Task: estimate the PET-OMat-S (machine-learned potential) result for ordered Na<sub>2</sub>Se<sub>0.25</sub>S<sub>0.75</sub> (space group Pm-3m).
Answer: longitudinal sound speed in the polycrystalline material 4.514 km/s, polycrystalline shear wave velocity 2.644 km/s and Debye temperature Θ<sub>D</sub> from the average sound velocity 301.0 K

Task: estimate the PBEsol result for RbKS<sub>3</sub> (space group Cmc2<sub>1</sub>) (-1.5% strain applied along the [001] axis).
Answer: cell parameter a 7.382 Å, b lattice parameter 10.05 Å, length of lattice vector c 7.364 Å, D<sub>calc</sub> 2.683 g cm⁻³, average nearest-neighbor distance 2.530 Å and distance from potassium to the closest atom in its first coordination shell 3.115 Å

Q: What does PET-OMat-S (machine-learned potential) give for Si3GeGa2 (space group F222)?
A: The heat of formation is 0.2 eV atom⁻¹.

Task: estimate the PBEsol result for LiCa<sub>2</sub>ReO<sub>6</sub> (space group Fm-3m).
Answer: heat of formation -2.3 eV atom⁻¹

Task: estimate the PBEsol result for ScGa<sub>5</sub>N<sub>6</sub> (space group Cm).
Answer: m<sub>h</sub>* (harmonic average over directions) 1.240 m_0

Task: estimate the PBEsol result for GeSiO4 (space group P2) (-0.5% uniaxial strain along [001]).
Answer: calculated minimum direct band gap 4.254 eV

Task: estimate the HSE06@PBE result for a two-dimensional structure of antimony sulfide.
Answer: conduction band minimum below the vacuum level 5.0 eV

Task: estimate the LDA result for Cu<sub>4</sub>SnSiO<sub>8</sub> (space group P2/m) ((001) in-plane biaxial strain of +1.5%).
Answer: density of states within about 0.4 eV of the Fermi energy 0.563 states/eV per atom

Task: estimate the MACE-MPA-0+D3(BJ) (machine-learned potential) result for Al4Se3S (space group P3m1) (+3% biaxial strain in the (0001) plane).
Answer: E<sub>strained</sub> − E<sub>unstrained</sub> 13.56 meV/atom and average in-plane stress (tensile positive) 2.734 GPa

Q: What does PBE give for Cr<sub>2</sub>HfZrN<sub>4</sub> (space group Cmmm) ((001) in-plane biaxial strain of -3%)?
A: The maximum first-shell Zr–neighbour separation r<sub>max</sub> is 2.218 Å and the perpendicular strain ε<sub>⊥</sub> along the (001) normal is 1.770 %.

Q: What does PBEsol give for MoSn2 (space group P6222) (-0.8% biaxial strain in the (0001) plane)?
A: The perpendicular strain ε<sub>⊥</sub> along the (0001) normal is 0.515 %.

Task: estimate the PBEsol result for rubidium hydride (space group Fm-3m) (constrained to the KH lattice).
Answer: average nearest-neighbor distance 2.802 Å and mean bond length between the Rb site and its 6 nearest neighbours 2.802 Å

Task: estimate the PBE result for Zr2Ti2NbN5 (space group Immm) (+3% biaxial strain in the (100) plane).
Answer: calculated energy band gap 0.0 eV

Q: What does PBE give for Cd3HgS3Se (space group P3m1)?
A: The cell parameter a is 4.257 Å, the length of lattice vector c is 13.89 Å, the D<sub>calc</sub> is 5.433 g cm⁻³ and the average nearest-neighbor distance is 2.593 Å.

When Cu3Al (Fm-3m) is measured, a = 5.84 Å (DO_3).
Q: What does PBEsol give for β1-Cu<sub>3</sub>Al (space group Fm-3m)?
A: The cell parameter a is 5.786 Å, the D<sub>calc</sub> is 7.461 g cm⁻³ and the average nearest-neighbor distance is 2.506 Å.

Task: estimate the SevenNet-l3i5 (machine-learned potential) result for ScGaO<sub>3</sub> (space group C2/m).
Answer: lowest zone-center optical phonon frequency (negative if imaginary) 90.94 cm-1

Q: What does B3LYP give for Zn<sub>2</sub>SiGeAs<sub>4</sub> (space group Pc)?
A: The calculated energy band gap is 1.8 eV.

Q: What does PBE give for ScBN2 (space group Cm)?
A: The average volume per atom is 10 Å³ per atom.

Q: What does SevenNet-0 (machine-learned potential) give for KBa<sub>4</sub>Bi<sub>3</sub>O (space group I4/mcm) (constrained to the KBa<sub>4</sub>Sb<sub>3</sub>O lattice)?
A: The polycrystalline shear modulus in the Voigt-Reuss-Hill approximation is 9.27 GPa, the Young's modulus (Voigt–Reuss–Hill average) is 24.58 GPa, the single-crystal elastic constant C11 is 35.44 GPa, the single-crystal elastic constant C12 is 13.11 GPa, the single-crystal elastic constant C13 is 19.57 GPa and the single-crystal elastic constant C33 is 37.50 GPa.

Q: What does PBE give for IrPdSi<sub>2</sub> (space group Pmn2<sub>1</sub>)?
A: The average volume per atom is 15 Å³ per atom.

Task: estimate the LDA result for W<sub>3</sub>MoS<sub>2</sub>Te<sub>6</sub> (space group Pm) (1 GPa).
Answer: density of states within about 0.4 eV of the Fermi energy 0.324 states/eV per atom

Q: What does PBE0@PBE give for Al2GaInSb4 (space group #115)?
A: The calculated minimum direct band gap is 1.607 eV.

Q: What does PBE give for wurtzite CdS (space group P63mc) (+1.6% biaxial strain in the (0001) plane, other dimensions held)?
A: The lowest zone-center optical phonon frequency (negative if imaginary) is 43.11 cm-1.

Task: estimate the LDA result for a two-dimensional structure of Hf<sub>2</sub>Sn<sub>2</sub>S<sub>3</sub>Se<sub>5</sub>.
Answer: conduction band minimum below the vacuum level 5.5 eV

Q: What does PBEsol give for TiSi<sub>3</sub>O<sub>8</sub> (space group C2/m) (constrained to the GeSi<sub>3</sub>O<sub>8</sub> lattice)?
A: The lowest zone-center optical phonon frequency (negative if imaginary) is 131.3 cm-1, the relative permittivity ε<sub>r</sub> (electronic contribution, averaged over directions) is 4.530 and the direction-averaged n(0) is 2.128.

In the lab, unstrained Al2SiO5 (andalusite, Pnnm) shows a band gap of 9.2 eV (300 K, normal-incidence specular reflectance).
Task: estimate the HSE06@PBE result for Al<sub>2</sub>SiO<sub>5</sub> (space group Pnnm) ((001) in-plane biaxial strain of -2.25%).
Answer: calculated energy band gap 6.7 eV

Task: estimate the PBE result for CoAuAg<sub>2</sub> (space group Pmm2) (ferromagnetic).
Answer: density of states within about 0.4 eV of the Fermi energy 0.876 states/eV per atom, spin polarisation in the vicinity of the Fermi level -65.02 % and maximum atom-resolved spin moment 1.714 Bohr magnetons

Task: estimate the r2SCAN result for Zr<sub>2</sub>SnSiO<sub>8</sub> (space group Pmmm).
Answer: average volume per atom 12 Å³ per atom

Task: estimate the PBE+D3(BJ) result for TaWS<sub>4</sub> (space group Cm) (+2.4% strain applied along the [100] axis).
Answer: maximum first-shell W–neighbour separation r<sub>max</sub> 2.429 Å and average lateral strain -0.147 %

Experimentally, unstrained Sc2O3 (Ia-3) has a volume of 11.80 Å³/atom (diffraction).
Q: What does CHGNet 0.3.0 (machine-learned potential) give for Sc2O3 (space group R3m) (+2.4% uniaxial strain along [11-20])?
A: The average volume per atom is 13 Å³ per atom.

Task: estimate the PBE result for In<sub>3</sub>AlN<sub>3</sub>As (space group P3m1).
Answer: density of states within about 0.2 eV of the Fermi energy 0.153 states/eV per atom

Task: estimate the AM05 result for B2 AlNi (space group Pm-3m).
Answer: density of states within about 0.2 eV of the Fermi energy 0.417 states/eV per atom and mean magnitude of the group velocity on the Fermi surface 7.302 10⁵ m/s